Computed values

According to PBEsol, YSc3S8 [P1] has an average high-frequency dielectric constant of 8.891 and a direction-averaged n(0) of 2.982.

According to MS-B86bl, Pb4Te2Br3Cl [Cm] (remark: doubtful: it includes the strain energy of another functional's geometry) has a formation energy per atom of -0.66 eV atom⁻¹.

According to r2SCAN, BaAu$_{2}$O$_{4}$ [I4$_{1}$/a] has a lowest zone-center optical phonon frequency (negative if imaginary) of 87.76 1/cm, an average high-frequency dielectric constant of 5.837 and a direction-averaged n(0) of 2.416.

According to HSEsol, ZnPt2In [Pmm2] (remark: without LO-TO splitting) has a top zone-centre optical mode of 199 1/cm.

At the HSE06 level, Ga3PSb2 [P3m1] (on the lattice of Ga3PAs2) (remark: doubtful) shows a calculated smallest direct gap of 0.288 eV.

According to r2SCAN, CaZn$_{2}$Ag$_{2}$ [I4/mmm] has a 300 K lattice-scattering resistivity in the basal plane of 10.21 μΩ·cm, a phonon contribution to the c-axis resistivity at 300 K of 9.198 μΩ·cm, an e-ph coupling constant of 0.358 and an electron mean free path (EMFP) at 300 K of 11.47 nm.

According to SCAN+rVV10, YHI$_{2}$ [P6$_{3}$/mmc] has an electron band mass of 0.76 m0.

According to r2SCAN, HfMo$_{5}$Ge$_{2}$ [P$\bar{4}$m2] has a resistivity ρ at 300 K of 29.7 μΩ·cm.

According to r2SCAN, SnPbSi [P$\bar{3}$m1] has a cell volume per atom of 31.7 Å³ per atom.

According to PBEsol+SOC, Al4PtNi [Cmmm] has a density of states N(E) averaged over approximately E$_{F}$ ± 0.2 eV of 0.368 states/eV per atom.

According to PET-OMAD-S (machine-learned potential), Cd$_{6}$SnO$_{8}$ [Fm$\bar{3}$m] has a lowest zone-center optical phonon frequency (negative if imaginary) of 64.08 1/cm, a Tr(κ$_{L}$)/3 at 300 K of 3.705 W m⁻¹ K⁻¹ and an orientation-averaged phonon thermal conductivity at 300 K for isotopically pure material of 3.727 W m⁻¹ K⁻¹.

According to BEEF-vdW, PbSnZn$_{2}$Te$_{4}$ [I$\bar{4}$] has a cell volume per atom of 38.5 Å³ per atom.

According to HSE06+D3(BJ), MgAu$_{2}$F$_{8}$ [C2/m] has a calculated E$_{gap}$ of 3.92 eV.

At the LDA level, CsRb$_{2}$Au$_{3}$P$_{2}$ [R$\bar{3}$m] shows a formation energy per atom of -0.49 eV atom⁻¹.

At the PET-OMAD-S (machine-learned potential) level, SbTe5 [P2/m] shows a G$_{Hill}$ of 10.22 GPa, a Hill-averaged Young's modulus of 28.43 GPa, a ν$_{H}$ of 0.390, an aggregate compressional wave velocity V$_{P}$ of 2.905 km/s, a v$_{t}$ (polycrystal) of 1.232 km/s and a Debye temperature from elastic wave velocities of 131.7 K.

Experiment gives unstrained Cu3AsS4 (Pmn21) a volume of 18.37 Å³/atom (diffraction). At the OFR2 level, Cu3AsS4 [P-43m] (-2% uniaxial strain along [110]) shows a cell volume per atom of 17.9 Å³ per atom.

According to MACE-MPA-0+D3(BJ) (machine-learned potential), In4PAsSb2 [R3m] (at 1 GPa) has a lowest zone-center optical phonon frequency (negative if imaginary) of 25.50 1/cm.

According to BEEF-vdW, Ba2P2O7 [C2/m] has an electron band mass of 0.54 m0.

According to r2SCAN, CaMg2P2O8 [P-3] (on the lattice of SrMg2P2O8) has a lowest zone-center optical phonon frequency (negative if imaginary) of 93.84 1/cm, an average high-frequency dielectric constant of 2.362, a direction-averaged n(0) of 1.537 and a n$_{e}$ − n$_{o}$ of 0.004.

According to HSE06+D3(BJ), Cu$_{2}$VS$_{4}$ [P$\bar{4}$2m] has a cell volume per atom of 19.4 Å³ per atom.

At the PBEsol level, La$_{2}$YCu$_{3}$O$_{6}$ [C2/m] shows a formation energy per atom of -2.34 eV atom⁻¹.

According to PET-OMAD-S (machine-learned potential), InAl3As2Sb2 [R3m] (at 6 GPa) has a cell volume per atom of 25.0 Å³ per atom.

According to PBEsol, InGa$_{5}$Bi$_{6}$ [P3m1] (remark: without LO-TO splitting) has a top zone-centre optical mode of 175 1/cm.

According to PBEsol, MgPtIn [I4mm] has a lowest zone-center optical phonon frequency (negative if imaginary) of 109.9 1/cm.

At the LDA level, HfNbC$_{2}$ [P$\bar{6}$m2] shows a formation energy per atom of -0.57 eV atom⁻¹.

At the HSE06 level, Ba4Tl3InBiAs3 [No. 8] shows a calculated E$_{gap}$ of 1.10 eV.

At the r2SCAN level, ordered YAs$_{0.25}$Sb$_{0.75}$ [Cmmm] shows a formation energy per atom of -1.50 eV atom⁻¹.

At the r2SCAN level, VW7 [P4/mmm] shows a cell volume per atom of 15.6 Å³ per atom.

At the rSCAN level, Zr$_{3}$Pd [Pm$\bar{3}$n] shows a cell volume per atom of 20.4 Å³ per atom.

According to PET-OMAD-S (machine-learned potential), CuAlTe2 [I-42d] has a formation energy per atom of -0.28 eV atom⁻¹.

According to HSE06, PbSn [P$\bar{6}$m2] has a density of states N(E) averaged over approximately E$_{F}$ ± 0.2 eV of 0.084 states/eV per atom.

At the PBEsol level, Ba$_{2}$ZrNbO$_{6}$ [Fm$\bar{3}$m] shows a resistivity ρ at 300 K of 14.8 μΩ·cm.